First-principles data

* AsIn4PSb2 (I-4): HSE06 calculated VBM–CBM gap 0.47 eV
* AlNiTa4 (I422), on the lattice of Zr4NiAl: PBEsol calculated VBM–CBM gap 0.00 eV
* BaO3Zr (I4/mcm): Hartree-Fock+SOC (remark: doubtful) calculated VBM–CBM gap 13.12 eV [experiment: BaO3Zr (perovskite, Pm-3m): band gap 5.0 eV (powder, optical spectroscopy)]
* As3GaIn3Sb (Pm), -1.5% uniaxial strain along [001]: HISS+SOC calculated VBM–CBM gap 0.27 eV
* BHS (P2_1/m): HSE06+D3 calculated VBM–CBM gap 4.24 eV
* BaRhZn2 (R3m): SOGGA11 calculated VBM–CBM gap 0.00 eV
* O2Si (C2): evGW0@r2SCAN calculated VBM–CBM gap 9.14 eV [experiment: O2Si (phase not stated): band gap 9.0 eV (300 K)]
* AlBInSb3 (Cm): HISS calculated VBM–CBM gap 0.00 eV